Simulation summary

Formula; Symmetry; Case; expt.; Method; Result
Cs2CrV2O8; Pba2; -; -; PBE+U; "lattice constant a 8.964 Å; lattice constant b 9.142 Å; lattice constant c 6.211 Å"
V4IrNi3; No. 166; external pressure of 6 GPa; -; GGA-PBEsol; "lattice constant a 4.076 Å; lattice constant c 19.95 Å; density 9.930 g/cm³; mean distance to the nearest neighbour 2.370 Å; shortest distance from Ir to its first shell of neighbours 2.591 Å; longest distance from Ir to its first shell of neighbours 2.711 Å"
FeNi2Te4; No. 12; +1% isotropic strain within the (100) plane; -; GGA-PBEsol; "lattice constant a 12.19 Å; lattice constant b 3.908 Å; lattice constant c 6.657 Å; density 8.374 g/cm³; mean distance to the nearest neighbour 2.559 Å; shortest distance from Ni to its first shell of neighbours 2.551 Å"
C3H5N3O8; Cmc21; at 2 GPa; C3H5N3O8 (Cmc21): a = 14.046, b = 9.607, c = 5.903 Å (293 K, diffraction, on the paper's own axes); r2SCAN+D3(BJ); "lattice constant a 13.72 Å; lattice constant b 9.102 Å; lattice constant c 5.515 Å; density 2.035 g/cm³; mean distance to the nearest neighbour 1.176 Å; shortest distance from C to its first shell of neighbours 1.084 Å"
Nb4VRh5; P4/mmm; -0.75% biaxial strain in the (001) plane; -; r²SCAN; "lattice constant a 2.810 Å; lattice constant c 19.10 Å; density 10.32 g/cm³; mean distance to the nearest neighbour 2.726 Å; shortest distance from V to its first shell of neighbours 2.596 Å; longest distance from V to its first shell of neighbours 2.810 Å"
IrF3; No. 167; -; a = 4.93, c = 13.83 Å (diffraction); GGA-PBEsol; "lattice constant a 4.939 Å; lattice constant c 13.74 Å; density 8.556 g/cm³; mean distance to the nearest neighbour 2.007 Å"
ordered Hf0.5Ti0.5Br3; No. 162; +4.5% isotropic strain within the (11-20) plane; -; r2SCAN+D3(BJ); "lattice constant a 6.874 Å; lattice constant c 6.353 Å; density 4.648 g/cm³; mean distance to the nearest neighbour 2.620 Å; shortest distance from Ti to its first shell of neighbours 2.637 Å; longest distance from Ti to its first shell of neighbours 2.666 Å"
Zr2N2Te; No. 194; -; -; r²SCAN; "lattice constant a 3.706 Å; lattice constant c 14.09 Å; density 6.698 g/cm³; mean distance to the nearest neighbour 2.349 Å; shortest distance from Zr to another atom 2.161 Å"
Mo6Al7; No. 166; +2% strain applied along the [0001] axis; -; r²SCAN; "lattice constant a 5.005 Å; lattice constant c 26.94 Å; density 6.516 g/cm³; mean distance to the nearest neighbour 2.565 Å; shortest distance from Mo to its first shell of neighbours 2.530 Å; longest distance from Mo to its first shell of neighbours 3.155 Å"
ordered In0.875Ga0.125P0.25As0.75; No. 25; -1% isotropic strain within the (001) plane; -; r²SCAN; "lattice constant a 4.202 Å; lattice constant b 8.407 Å; lattice constant c 12.13 Å; density 5.367 g/cm³; mean distance to the nearest neighbour 2.550 Å; shortest distance from As to its first shell of neighbours 2.469 Å"
C8H4As2; P21/c; at 4.5 GPa; -; rVV10; "lattice constant a 4.028 Å; lattice constant b 8.837 Å; lattice constant c 9.841 Å; density 2.568 g/cm³; mean distance to the nearest neighbour 1.260 Å; shortest distance from As to its first shell of neighbours 1.738 Å"
V2S5; P21/m; +1% uniaxial strain along [010]; unstrained V2S5 (phase not stated): density 3 g/cm³ (specific gravity); r2SCAN+D3(BJ); "lattice constant a 7.474 Å; lattice constant b 4.511 Å; lattice constant c 8.332 Å; density 3.101 g/cm³; mean distance to the nearest neighbour 2.156 Å; shortest distance from V to its first shell of neighbours 2.027 Å"